Simulation summary

1. Mn3Si (Fm-3m): r2SCAN+rVV10 density of states within about 0.2 eV of the Fermi level 0.601 states/eV per atom, mean Fermi velocity 2.609 10⁵ m/s, spin polarisation near the Fermi level 54.46 %, largest spin moment on one atom 3.095 μB [measured: ordered moment = 1.72 μB (DO3, for Mn, B site)]
2. YbRu2O4 (P2/m): PET-OMat-S (machine-learned potential) highest zone-centre vibration of the computed cell 632.2 cm⁻¹
3. MnOsSi2 (P21), under 3 GPa: DFT (PBEsol) net magnetic moment 0.2 μB per atom
4. Ta2W3Sn (Cmmm): DFT (PBEsol) volume 17 Å³ per atom
5. Sr2Os4GeP3 (Amm2): vdW-DF-C09 (remark: doubtful: it includes the strain energy of another functional's geometry) formation energy -0.5 eV per atom
6. ZnAs2Te (R3m), (0001) biaxial strain, ε∥ = +1%, ε⊥ = 0: r2SCAN+D3(BJ) hole mass (harmonic mean over directions) 0.275 m_e, energy relative to the unstrained cell 1.880 meV/atom, mean in-plane stress, positive in tension 1.289 GPa
7. Nb2Ir3Co3 (P-6m2), fixed Mo2Ir3Co3 cell: mTASK net magnetic moment 0.5 μB per atom
8. Hg2Zn5S5Se2 (R3m), +1.6% biaxial strain parallel to (0001): Stillinger-Weber (force field) energy relative to the unstrained cell 4.533 meV/atom, mean in-plane stress, positive in tension 2.048 GPa
9. ordered Mo0.5W0.5Ir2Cd (P4/mmm): PET-OMat-S (machine-learned potential) bulk modulus 205 GPa
10. C6Al2Cl10N2S4 (P-1), under 1.5 GPa: r2SCAN+D3(BJ) volume 20 Å³ per atom [measured: C6Al2Cl10N2S4 (P-1) at ambient pressure: volume = 22.63 Å³/atom (293 K, diffraction)]
11. Ti3Pt2NiSi3 (Cm): SevenNet-l3i5 (machine-learned potential) shear modulus (Hill average) 47.03 GPa, Young's modulus (Hill average) 128.9 GPa, highest zone-centre vibration of the computed cell 340.9 cm⁻¹, energy relative to the Imm2 order 7.161 meV/atom, Poisson's ratio (Hill average) 0.370, longitudinal speed of sound in a polycrystal 5.425 km/s
12. Pt2Ni2GeSi (P4mm): MACE-MPA-0 (machine-learned potential) formation energy -0.5 eV per atom
13. trigonal K2GeF6, +2.4% biaxial strain parallel to (0001): DFT (PBEsol) volume 15 Å³ per atom [measured: unstrained K2GeF6 (P-3m1): volume = 14.13 Å³/atom (diffraction)]
14. Sr2TiNbO6 (Fm-3m): PET-OMat-S (machine-learned potential) (remark: without LO-TO splitting) highest zone-center phonon frequency 777 cm⁻¹
15. IrGe (P63/mmc): vdW-DF-cx (remark: doubtful: it includes the strain energy of another functional's geometry) energy relative to the Pnma structure 70.85 meV/atom
16. LaCu2BiO2Se2 (Cmm2): HSE06 hybrid DFT onset of strong absorption (10 per μm) 2.673 eV, reflectance at 589 nm 27.61 %, refractive index at 589 nm 3.211, extinction coefficient at 589 nm 0.106, refractive index at 193 nm 2.875, extinction coefficient at 193 nm 1.806